Task: estimate the r²SCAN result for the (110) surface plane of thortveitite-type copper pyrophosphate (10.4 Å film).
Answer: magnetic moment 0.18 Bohr magnetons per atom

Task: estimate the TPSS result for the point defect O_N in a sheet of boron nitride (1 in 16) (remark: doubtful).
Answer: calculated largest E_g near the Fermi energy 4.601 eV

Q: What does PBEsol give for the neutral point defect V_O (3-fold site) in BaPbZr₂O₆ (Amm2) (30-atom cell)?
A: The mean outward NN displacement Δr around the defect is 0.005 Å and the maximum atomic displacement in the host lattice is 0.342 Å.

Task: estimate the PBE result for a neutral Se-on-Ga antisite (next to 1 Ga, 1 S and 2 Se) in a sheet of Ga2SeS (36-atom cell) (remark: doubtful).
Answer: ionisation energy 5.58 eV

Q: What does PBEsol give for rock-salt ScN (Fm-3m)?
A: The cell volume per atom is 11.2 A^3/atom.
Measurements on it find a volume of 10.94 Å³/atom (diffraction).

Q: What does rev-vdW-DF2 give for Ge2NI (Pmn21)?
A: The cell parameter a is 3.747 Å, the cell length b is 9.673 Å, the lattice constant c is 5.146 Å, the density is 5.096 g/cm3, the average distance from each atom to its closest neighbor is 2.196 Å and the mean layer spacing is 9.673 Å.

Task: estimate the PET-OMat-S (machine-learned potential) result for the point defect Al_Sn in SnSi₂Ge₃ (P3m1) (1 in 4).
Answer: substitutional energy -0.05 eV

Task: estimate the PBE0@PBE result for the (111) surface of Cs2SnI6 (Fm-3m) (20.9 Å film).
Answer: calculated lowest direct band-gap energy E_dir 1.834 eV

Q: What does PBE give for ordered Hf₀.₅Zr₀.₅N (P2/m)?
A: The calculated bandgap is 0.00 eV.

Task: estimate the LDA result for Cd₆SeS₅ (P31m).
Answer: m_e* 0.10 m₀

Task: estimate the LDA (VWN) result for a sheet of NbO2 (P63/mmc) (4 layers).
Answer: N(E) within ~0.2 eV of E_F 0.717 states/eV per atom

Q: What does MEAM (force field) give for the (100) surface plane of Pd₂Ni₅ (C2/m) (12.0 Å film)?
A: The surface energy γ is 1.95 J/m2.

Task: estimate the PBE result for NaLiIn₂Te₄ (I422) (remark: doubtful: it includes the strain energy of another functional's geometry).
Answer: ΔE_mix vs. I4/mcm NaInTe₂ and I4/mcm LiInTe₂ 2.600 meV/atom

Q: What does LDA give for Sb substituting for Sn in α-SnO (P4/nmm) (12.5% Sb)?
A: The N(E) within ~0.4 eV of E_F is 0.121 states/eV per atom.

Task: estimate the PBEsol result for alpha-sodium disulfide (P-62m).
Answer: cell volume per atom 22.0 A^3/atom
Measurements on NaS (R-3m) find a volume of 26.23 Å³/atom (diffraction).

Task: estimate the SevenNet-0 (machine-learned potential) result for Y₂Al₂GeSi (Amm2).
Answer: formation energy -0.68 eV/atom